| crystal | space group | case | method | result | lab value |
|---|---|---|---|---|---|
| corundum-type gallium(III) oxide | - | - | Boltzmann equation in r²SCAN | relative coherence contribution to the lattice thermal conductivity at 300 K (r2SCAN) 3.52 %; anisotropy factor κ_lat(max)/κ_lat(min) at T = 300 K from the BTE with the r2SCAN meta-GGA 1.20; lattice thermal conductivity along the least conductive direction at 300 K (BTE, r2SCAN) 14.18 W m-1 K-1; mean relative phonon linewidth at 300 K (r2SCAN) 2.0 %; r2SCAN BTE lattice thermal conductivity at 300 K, averaged over x, y and z 15.11 W m-1 K-1 | Ga2O3 (β, C2/m): thermal conductivity 20 W/(m K) |
| monoclinic Ge1 Mg2 Ni2 | No. 15 | - | r²SCAN | formation energy from the elements -0.30 eV per atom | - |
| tetragonal ordered BeSn0.5Ge0.5As2 | No. 82 | - | strained cells' levels (r²SCAN, without spin-orbit coupling) | electron DP constant 1.8 eV | - |
| SrCaMg | P4/nmm | - | r²SCAN+rVV10 | shear modulus G 10 GPa; Young's modulus of elasticity 26 GPa | - |
| monoclinic Cu4 Sb4 Sr3 | No. 12 | - | anisotropic Eliashberg theory in r²SCAN | anisotropic Migdal–Eliashberg critical temperature Tc calculated with r²SCAN 0.0 K | - |
| cubic In1 Ni1 Sb1 | No. 216 | (210) surface, nonmagnetic calculation | LDA | γ_surf 0.90 J/m2 | - |
| monoclinic Ba1 Co1 N2 Sr1 | No. 12 | - | r²SCAN | formation energy from the elements -0.55 eV per atom | - |
| tetragonal niobium arsenide | No. 109 | - | r²SCAN | bulk modulus B0 172 GPa | bulk modulus 179.6 GPa (tetragonal, powder, 300 K, high-pressure XRD) |